DFT results

Co3SiSn3 (Cm), +2% biaxial strain in the (001) plane, other dimensions held by PBEsol => near-Fermi-level density of states (DOS, window half-width ≈ 0.2 eV) 0.635 states/eV per atom, total energy per atom referenced to zero strain 10.73 meV per atom, mean in-plane stress σ_∥ (positive = tensile) 5.109 GPa
nickel chloride, freestanding sheet by LDA => electron affinity 5.48 eV
AlGa4InN6 (Cm) by LDA => computed smallest direct gap 1.725 eV
Mg2AsI (R3m), +3% biaxial strain in the (0001) plane, other dimensions held by PET-OMAD-S (machine-learned potential) => lowest zone-center optical phonon frequency (negative if imaginary) 39.31 cm-1
AgAu (P-6m2) by PET-OMAD-S (machine-learned potential) => relative energy vs. the R-3m polymorph -13.53 meV per atom
GeMg2O6Sn (R3), +1% biaxial strain in the (0001) plane, other dimensions held by PBE => electron effective mass m* 0.29 m0
BMn3N3 (P4/mmm), on the lattice of Zn3BN3 by r2SCAN => near-Fermi-level density of states (DOS, window half-width ≈ 0.2 eV) 0.336 states/eV per atom, spin polarization ratio near the Fermi energy 33.02 %, highest spin magnetic moment among all atomic sites 3.783 Bohr magnetons
BrNSn2, freestanding sheet, +1.6% uniaxial strain in its plane, at right angles to a shortest lattice vector, other dimensions held by PBE (remark: doubtful) => orientationally averaged effective hole mass (harmonic average) 0.311 m0
TaWSe2Te2 (P-6m2) by LDA (remark: doubtful: it includes the strain energy of another functional's geometry) => ΔE_f -0.35 eV per atom
Si5Sn3 (P3m1) by PET-OMAD-S (machine-learned potential) => ΔE_f 0.17 eV per atom
TaN (Fm-3m), on the lattice of ZrN by PBE => bulk modulus B 184 GPa; vs experiment: TaN (P-6m2): bulk modulus 369 GPa (powder, synchrotron XRD in a diamond anvil cell to 41 GPa)
CGeSi2 (P3m1), -3.6% uniaxial strain along [0001], other dimensions held by LDA => near-Fermi-level density of states (DOS, window half-width ≈ 0.2 eV) 0.202 states/eV per atom, mean Fermi velocity ⟨v_F⟩ 5.253 10⁵ m/s, total energy per atom referenced to zero strain 19.75 meV per atom, stress along the uniaxial loading direction (positive for tension) -12.74 GPa
WMoN2 (P-3m1), -1% uniaxial strain along [0001] by optB88-vdW => average volume per atom 10.2 Å³/atom
Ge3Sn3N8 (P-6) by PBE => bulk modulus B 101 GPa
GeSi2 (I-4m2) by MACE-MPA-0 (machine-learned potential) => G_H 44.72 GPa, E_Hill 112.7 GPa, C11 147.5 GPa, C12 29.35 GPa, C13 58.03 GPa, C33 118.7 GPa
Br6CdPb2 (P3m1) by LDA => lowest zone-center optical phonon frequency (negative if imaginary) 16.59 cm-1
CuPt-ordered GaInSb2 (R3m), +1% biaxial strain in the (11-20) plane by WC => near-Fermi-level density of states (DOS, window half-width ≈ 0.2 eV) 0.022 states/eV per atom
LuCrO3 (Pnma) by r2SCAN (remark: not the ground state) => net spin moment 0.60 Bohr magnetons per atom
Ge2Si5Sn (P3m1) by r2SCAN => lattice parameter a 3.966 angstrom, c-axis lattice parameter 13.12 angstrom, mass density 3.759 g/cm^3, mean NN distance 2.407 angstrom, shortest Ge–X distance (X in the first shell) 2.421 angstrom, distance from germanium to the furthest atom in its first coordination sphere 2.535 angstrom
AlO6RuSb2 (C2/m) by PW91 => net spin moment 0.06 Bohr magnetons per atom
IrCu (Pm-3m) by SevenNet-l3i5 (machine-learned potential) => bulk modulus B 222 GPa
AsIn5NP3 (Cc), Cc order with 42% unlike pairs by PET-OMat-S (machine-learned potential) => average volume per atom 24.6 Å³/atom
WMoO6 (Imma) by PET-MAD-S 1.6 (machine-learned potential) => lowest zone-center optical phonon frequency (negative if imaginary) -229.3 cm-1
GaP (P63/mmc) by PET-MAD-S 1.6 (machine-learned potential) => ΔE_f 0.01 eV per atom; vs experiment: GaP (sphalerite, F-43m): formation enthalpy -24.9 kcal/mol (298 K, from cell with black phosphorus, emf)
Bi2CdGa2 (Cmmm) by PBE => near-Fermi-level density of states (DOS, window half-width ≈ 0.2 eV) 0.479 states/eV per atom
HINi (P6_3/mmc), -1.5% uniaxial strain along [0001] by PBE (remark: doubtful) => near-Fermi-level density of states (DOS, window half-width ≈ 0.2 eV) 0.468 states/eV per atom
CsHgSe3Y (Cmcm), +2% biaxial strain in the (001) plane, other dimensions held by PET-OMat-S (machine-learned potential) => total energy per atom referenced to zero strain 3.922 meV per atom, mean in-plane stress σ_∥ (positive = tensile) 0.918 GPa
CoRh (Imma) by RPBE => computed energy band gap 0.00 eV
Hf3Si4Ge7 (Cm) by PBEsol => near-Fermi-level density of states (DOS, window half-width ≈ 0.4 eV) 0.418 states/eV per atom
GeMoSi (Cmmm), -1.2% uniaxial strain along [001] by PBE => near-Fermi-level density of states (DOS, window half-width ≈ 0.2 eV) 0.154 states/eV per atom, total energy per atom referenced to zero strain 2.621 meV per atom, stress along the uniaxial loading direction (positive for tension) -4.719 GPa
magnesium fluoride (Imma) by PET-OMat-S+D3(BJ) (machine-learned potential) => relative energy vs. the Pa-3 polymorph 120.6 meV per atom
Mn6O12SbV (C2/m) by r2SCAN => highest spin magnetic moment among all atomic sites 3.920 Bohr magnetons